DFT results

| Formula | Space group | Case | Functional | Remark | Result | experiment |
|---|---|---|---|---|---|---|
| Ga4AlP3Sb2 | Cm, no. 8 | - | DFT (LDA) | - | me* 0.23 mₑ | - |
| intermetallic Al3Ni | Pm-3m, no. 221 | - | EAM (force field) | - | mixing enthalpy (reference states: Al and Ni, both in space group Fm-3m) -260.6 meV per atom | - |
| lithium aluminum gallium sulfide (Li3AlGa2S6) | C2, no. 5 | freestanding sheet, 3L | PBE+D3 | doubtful: it includes the strain energy of another functional's geometry | cleavage energy 0.33 J/m2 | - |
| Ti2SeS | Imm2, no. 44 | Se-site Te, dopant: Te, 12.5% | DFT (LDA) | - | N(E) within ~0.4 eV of EF 0.359 states/eV per atom | - |
| CuZn | R-3m | (11-20) surface, 5.3 Å film | PBE+D3 | - | computed VBM–CBM gap 0.00 eV | bulk CuZn (Pm-3m): band gap 0 eV (metallic, no gap) |
| In3PAs2 | P3m1 | (11-20) surface, 6.4 Å film | DFT-PBE | - | VBM depth below vacuum 4.91 eV | - |
| NiZn | - | (110) film, about 12 Å thick, with Mn for the outermost Zn | DFT (LDA) | - | spin polarization near the Fermi level -15.64 %; largest atomic spin magnetic moment 3.699 μ_B | - |
| intermetallic Li5Sn2 | R-3m, no. 166 | - | RPBE | - | N(E) within ~0.4 eV of EF 0.169 states/eV per atom | - |
| gallium phosphide | - | (110) thin film, about 8 Å thick, with nitrogen in place of the outermost phosphorus | hybrid DFT (HSE06) | - | computed VBM–CBM gap 0.76 eV | - |
| AgP2BiSe6 | R-3, no. 148 | freestanding sheet, layer number N = 1 | DFT (LDA) | - | computed VBM–CBM gap 1.33 eV | bulk AgP2BiSe6 (R-3): band gap 1.44 eV (single crystal, optical transmission) |
| stishovite (SiO2) | P42/mnm | neutral O interstitial, 24-atom cell, Si-rich | DFT-PBE | - | ΔEf 9.41 eV | - |
| CrNbO4 | I-4m2 | (100) surface, 3.9 Å film | DFT (r2SCAN) | - | net magnetization 0.50 μB per atom | - |
| GaSe | C2/m | sheet, 2 layers | DFT (r2SCAN) | - | hole eff. mass (directional harmonic avg.) 2.225 mₑ | - |
| (111)-oriented cuprous oxide surface | Pn-3m, no. 224 | d_slab = 9.9 Å | PBEsol+D3 | - | surface energy γ 1.35 J/m2 | - |
| indium gallium nitride (InGaN2) | P3m1, no. 156 | Ga-site Sn, site fraction 1/9 | DFT-PBE | - | substitutional energy 1.36 eV | - |
| cadmium zinc telluride (Cd4ZnTe5) | Cm, no. 8 | neutral missing Te atom (site 2 of 5), relative to the pure elements, supercell of 30 atoms | DFT (LDA) | doubtful: it includes the strain energy of another functional's geometry | ΔEf 3.17 eV | - |
| In2GaP2As | P3m1, no. 156 | - | DFT-PBEsol | - | V/N 24.5 Å³/atom | - |
| (001)-oriented ε-iron monosilicide surface | - | d_slab = 8.9 Å | rev-vdW-DF2 | doubtful: it includes the strain energy of another functional's geometry | surface energy γ 2.71 J/m2 | - |
| (100)-oriented PdSeS surface | Pca21, no. 29 | d_slab = 11.4 Å | DFT-PBEsol | - | surface energy γ 0.78 J/m2 | - |
| barium calcium titanium oxide (BaCaTi2O6) | Amm2, no. 38 | - | DFT-PBE | - | computed widest DOS gap near the Fermi level EF 2.145 eV; computed HOMO-LUMO gap 2.145 eV | - |
| In3GaAsP3 | Pm, no. 6 | - | PBE+D3(BJ) | - | V/N 24.9 Å³/atom | - |
| Si4CGe3 | Cm, no. 8 | neutral missing Si atom (site 1 of 4), relative to the pure elements, supercell of 32 atoms | DFT (LDA) | doubtful: it relaxed to a cell whose proportions differ from the given one's by over 8% | ΔEf 1.30 eV | - |
| 1T-hafnium disulfide | P-3m1, no. 164 | - | GLLB-SC | - | me* 0.63 mₑ | - |
| tantalum pentoxide | Cmmm, no. 65 | - | DFT-PBEsol | - | computed min. direct gap 2.844 eV | Ta2O5 (Amm2): band gap 4.0 eV (powder, diffuse reflectance) |
| niobium molybdenum nitride (Nb3MoN4) | Pmm2, no. 25 | neutral missing Mo atom, relative to the pure elements, supercell of 32 atoms | SevenNet-0 (machine-learned potential) | - | ΔEf 0.44 eV | - |
| (110)-oriented zinc-blende gallium arsenide surface | - | d_slab = 12.2 Å | HSE06@PBE | - | electron affinity χ 3.86 eV | electron affinity 4.07 eV (single crystal, (110) face, photoelectric threshold minus gap) |
| AuTe2I | Pmma, no. 51 | - | optB88-vdW | - | computed VBM–CBM gap 0.00 eV | - |
| mercury indium gallium telluride (HgInGaTe4) | I-4, no. 82 | - | SCAN | - | formation energy -0.32 eV atom⁻¹ | - |
| W2Mo2S5Se3 | - | sheet | LAK | doubtful | VBM depth below vacuum 5.49 eV | - |
| hafnium zirconium selenide (HfZrSe4) | C2/m, no. 12 | freestanding sheet, layer number N = 1 | DFT (LDA) | - | VBM depth below vacuum 5.64 eV | - |
| Pt2GeSi | Pmn21 | (100) surface, 5.5 Å film | DFT (LDA) | doubtful: it includes the strain energy of another functional's geometry | surface energy γ 1.68 J/m2 | - |
| lead tin selenide (PbSnSe2) | P1, no. 1 | neutral missing Sn atom (site 1 of 3), relative to the pure elements, supercell of 24 atoms | DFT-PBEsol | - | ΔEf 1.29 eV | - |